PbHg4S2Se3 (space group Imm2) by WC (remark: doubtful: the gap is so narrow that the bands may be crossed or inverted) => calculated band gap 0.12 eV
HfO (space group P-62m), -3% uniaxial strain along [11-20] by r²SCAN => energy relative to the unstrained cell 11.94 meV/atom, uniaxial stress, positive in tension -10.26 GPa
Cs2CrBr6 (space group Fm-3m), +1% uniaxial strain along [110] by HSE => largest spin moment on one atom 3.056 μB
ZnSe (space group P6_3mc), -0.8% uniaxial strain along [11-20] by LDA => calculated band gap 1.15 eV; vs experiment: unstrained ZnSe (F-43m): band gap = 2.7 eV (bulk)
Ti5Co4Pt (space group P4/mmm) by rMS-RPBEl (remark: doubtful: it includes the strain energy of another functional's geometry) => formation energy -0.54 eV/atom
HfFe4Ag (space group F-43m) by r²SCAN => net magnetic moment 1.51 μB/atom
chalcopyrite CdSnAs2 by GGA-PBEsol => reflectance at 589 nm 38.22 %, refractive index at 589 nm 3.366, extinction coefficient at 589 nm 1.652, refractive index at 193 nm 1.046, extinction coefficient at 193 nm 2.300; vs experiment: refractive index = 3.7 (experimental value quoted from a compilation)
Bi2CN2O2 (space group P-3m1) by SCAN => hole mass (harmonic mean over directions) 0.994 m_e, median energy of the optical transitions 5.591 eV
Zr7W6O30 (space group P3), on the lattice of Ti7W6O30 by BLYP => density of states within about 0.4 eV of the Fermi level 0.236 states/eV per atom
SrGaBi2 (space group P4/mmm) by LDA => density of states within about 0.2 eV of the Fermi level 0.344 states/eV per atom, mean Fermi velocity 8.705 10⁵ m/s
Zn5Ir6Al (space group Immm), +2% uniaxial strain along [100] by GGA-PBEsol => density of states within about 0.4 eV of the Fermi level 0.727 states/eV per atom, energy relative to the unstrained cell 4.500 meV/atom, uniaxial stress, positive in tension 5.398 GPa
NbMoGa6 (space group P4/mmm) by GGA-PBEsol => bulk modulus 141 GPa
rhombohedral MoS2, +2.25% shear strain between [11-20] and [0001] by PBEsol+DMFT => calculated band gap 1.03 eV
La2CoSiGe (space group Cm), -0.8% uniaxial strain along [100] by r²SCAN => calculated band gap 0.00 eV
Tl2AsGeH (space group P2_1/m) by rev-vdW-DF2 => calculated band gap 0.00 eV
BaSrNH (space group Cm), +2% biaxial strain in the (010) plane by r²SCAN => energy relative to the unstrained cell 3.432 meV/atom, mean in-plane stress, positive in tension 1.418 GPa
NaAgTa2N4 (space group P1), at 8 GPa by r²SCAN => calculated smallest direct gap 2.081 eV
hcp Ru (space group P63/mmc), -1.6% biaxial strain in the (0001) plane by EAM (force field) (remark: without LO-TO splitting) => highest zone-center phonon frequency 332 cm-1
LiFeC2O6 (space group R-3) by r²SCAN (remark: not the ground state; doubtful) => hole mass (harmonic mean over directions) 2.514 m_e
Ba2Rh2Zn (space group R-3m), +1.6% biaxial strain in the (10-10) plane, other dimensions held by GGA-PBEsol (remark: doubtful) => density of states within about 0.2 eV of the Fermi level 1.074 states/eV per atom
Hg2SnGeSb3P (space group P1), at 4 GPa by GGA-PBEsol => volume 27.1 Å³/atom
Ni2AuCuSn4 (space group P-3m1) by GGA-PBEsol => formation energy -0.24 eV/atom
SnHBr3 (space group P63) by HSE06+D3(BJ) => calculated smallest direct gap 4.423 eV, hole mass (harmonic mean over directions) 2.658 m_e
C12H16Cl2AuN4O8 (space group P-1) by r2SCAN+D3(BJ) => density 2.429 g/cm³, mean distance to the nearest neighbour 1.208 Å, lattice constant a 7.573 Å, lattice constant b 7.681 Å, lattice constant c 8.062 Å, mean distance from the Au site to its 4 nearest neighbours 2.183 Å